First-principles data

Compound & Symmetry & Case & Functional & Remark & Result & measured \\
\hline
CdMg3SeTe4Zn & Cm, monoclinic & - & HSE06 & - & theoretical bandgap 2.2 eV & - \\
YNiCu & Pmma & - & WC & - & electronic density of states near the Fermi level (within about 0.2 eV) 0.651 states/eV per atom & - \\
FeGaMn6O2 & Fm-3m, cubic & - & revTPSS & doubtful: it includes the strain energy of another functional's geometry & E_form -0.3 eV atom⁻¹ & - \\
D019 SnTi3 & - & uniaxially strained by +1.5% along [0001] & TPSS & - & theoretical bandgap 0.0 eV & - \\
MnGeO4 & C2/m & - & r2SCAN+rVV10 & - & net magnetic moment μ 0.5 Bohr magnetons per atom & - \\
As2Nb & C2/m, monoclinic & relaxed from C2/m & revTPSS & - & theoretical bandgap 0.0 eV & band gap 0 eV (a metal, no gap) \\
Sc3Si2Sn3 & P-62m, hexagonal & sheared by +3.6% between the [1-100] and [11-20] axes & r2SCAN & - & theoretical bandgap 0.0 eV & - \\
CoHfNiSc & F-43m, cubic & sheared by +3.38% between the [001] and [110] axes & r2SCAN & - & electronic density of states near the Fermi level (within about 0.2 eV) 0.792 states/eV per atom; average Fermi velocity 4.173 10⁵ m/s; E_strained − E_unstrained 2.936 meV atom⁻¹; shear stress component 1.873 GPa & - \\
Y5ScIr3Pd3 & Imm2 & - & PBEsol & - & lowest zone-center optical phonon frequency (negative if imaginary) 56.46 1/cm & - \\
Al2C2CrNb3 & P3m1, trigonal & - & PET-OMat-S (machine-learned potential) & - & bulk modulus K 160 GPa & - \\
C7H3F2P & P21/m & - & HSE06+D3(BJ) & doubtful: the cell isn't fully relaxed & theoretical lowest direct band-gap energy E_dir 3.692 eV & - \\
Al2Be8CoIr & P-4m2, tetragonal & uniaxially strained by -0.5% along [100] & r2SCAN & - & atomic volume 9 Å3/atom & - \\
Sn8GePb7 & P-4 & -2.4% biaxial strain in the (110) plane, other dimensions held & PET-MAD-S 1.6 (machine-learned potential) & - & E_strained − E_unstrained 12.47 meV atom⁻¹; average in-plane stress (σ_xx + σ_yy)/2 (tensile > 0) -2.338 GPa & - \\
AlCr2V3 & P4/mmm, tetragonal & - & SOGGA & doubtful: it includes the strain energy of another functional's geometry & E_form -0.1 eV atom⁻¹ & - \\
Nb2CrMn3Ru6 & C2/m & - & r2SCAN & - & net magnetic moment μ 1.1 Bohr magnetons per atom & - \\
Hg3MgS4 & P-43m, cubic & - & BLYP & without LO-TO splitting & top zone-centre optical mode 292 1/cm & - \\
zinc-blende BeS & F-43m, cubic & under biaxial strain of -1% in the (001) plane & r2SCAN & - & atomic volume 14 Å3/atom & - \\
Au2CdLaZn2 & P-3m1, trigonal & uniaxially strained by +1.5% along [11-20] & PBEsol & - & electronic density of states near the Fermi level (within about 0.2 eV) 0.542 states/eV per atom; E_strained − E_unstrained 1.559 meV atom⁻¹; uniaxial stress (tension positive) 1.482 GPa & - \\
Ti5Pt3 & P4/mmm & - & PBEsol & - & electronic density of states near the Fermi level (within about 0.2 eV) 1.024 states/eV per atom & - \\
I5TlZn2 & C2, monoclinic & - & SCAN & doubtful & direction-averaged hole mass m_h (harmonic mean) 1.232 mₑ & - \\
BInN2 & P-3m1, trigonal & - & PBEsol & without LO-TO splitting & top zone-centre optical mode 1519 1/cm & - \\
ScPtNiCu & Pmmm & - & PBEsol & - & electronic density of states near the Fermi level (within about 0.2 eV) 0.241 states/eV per atom; average Fermi velocity 3.730 10⁵ m/s & - \\
O4Sr & P2/m, monoclinic & - & LDA & - & atomic volume 14 Å3/atom & - \\
P & I4/mmm & - & HSE06+D3(BJ) & - & atomic volume 14 Å3/atom & P (Cmce): volume 19.03 Å³/atom (293 K, diffraction) \\
bcc Sb & - & - & HSE06 & - & electronic density of states near the Fermi level (within about 0.2 eV) 0.526 states/eV per atom; average Fermi velocity 16.66 10⁵ m/s & - \\
epsilon-NTa & P-62m, hexagonal & uniaxially strained by +3% along [1-100] & r2SCAN & - & lattice parameter a 5.314 Å; c-axis lattice parameter 2.901 Å; theoretical density 13.97 g/cm3; mean nearest-neighbour distance 2.089 Å; shortest bond length from Ta to its first coordination sphere 2.038 Å; distance from Ta to its farthest first-shell neighbor 2.188 Å & unstrained NTa (ε, hexagonal, P-62m): a = 5.191, c = 2.906 Å, density 13800 kg/m³ \\
HfPtS6Zr & P3m1, trigonal & - & r2SCAN+D3(BJ) & - & theoretical bandgap 0.9 eV & - \\
AlGa4N2P3 & R3m, rhombohedral & - & LDA & - & atomic volume 16 Å3/atom & - \\
Ba2Cu2AsSbF2 & P4mm & +2.4% biaxial strain in the (001) plane & PET-MAD-S 1.6 (machine-learned potential) & - & E_strained − E_unstrained 3.696 meV atom⁻¹; average in-plane stress (σ_xx + σ_yy)/2 (tensile > 0) 1.149 GPa & - \\
CdCsLiSe2 & Cm, monoclinic & - & PBEsol & doubtful: it relaxed to a cell whose proportions differ from the given one's by over 8% & atomic volume 28 Å3/atom & - \\
TiO2(B) & C2/m & -1% uniaxial strain along [100] & rigid-ion Morse (force field) & doubtful: it relaxed to a cell whose proportions differ from the given one's by over 8% & E_strained − E_unstrained 0.212 meV atom⁻¹; uniaxial stress (tension positive) -0.434 GPa & - \\
K3Na2AuO2Te & P-4m2 & - & r2SCAN+D3(BJ)-ATM & without LO-TO splitting & top zone-centre optical mode 609 1/cm & - \\